{"formula": "WN", "sg": "I4/mmm", "case": "+2.4% isotropic strain within the (001) plane", "observed": "unstrained WN (P-6m2): volume = 10.23 Å³/atom (diffraction)", "xc": "LDA", "cell volume per atom [Å³ per atom]": 12}
{"formula": "AlGa3As4", "sg": "Cm", "case": "+3% [001] uniaxial strain", "xc": "PET-OMat-S (machine-learned potential)", "cell volume per atom [Å³ per atom]": 24}
{"formula": "PtPdSi", "sg": "F-43m", "case": "+1.5% uniaxial strain along [001]", "xc": "rev-vdW-DF2", "cell volume per atom [Å³ per atom]": 16}
{"formula": "CrAlNaO4", "sg": "P213", "xc": "PBE+U", "cell volume per atom [Å³ per atom]": 16}
{"formula": "ZrHf2C3", "sg": "P-3m1", "xc": "PBEsol", "cell volume per atom [Å³ per atom]": 12}
{"formula": "pyrite-type PtP2", "sg": "Pa-3", "case": "+1.5% biaxial strain in the (001) plane", "observed": "unstrained PtP2 (Pa-3): volume = 15.40 Å³/atom (diffraction)", "xc": "r2SCAN", "cell volume per atom [Å³ per atom]": 16}
{"formula": "MoNBr", "sg": "Cmmm", "case": "at 6 GPa", "xc": "PBE", "cell volume per atom [Å³ per atom]": 16}
{"formula": "Zn2SeTe", "sg": "Cm", "xc": "PBEsol", "cell volume per atom [Å³ per atom]": 25}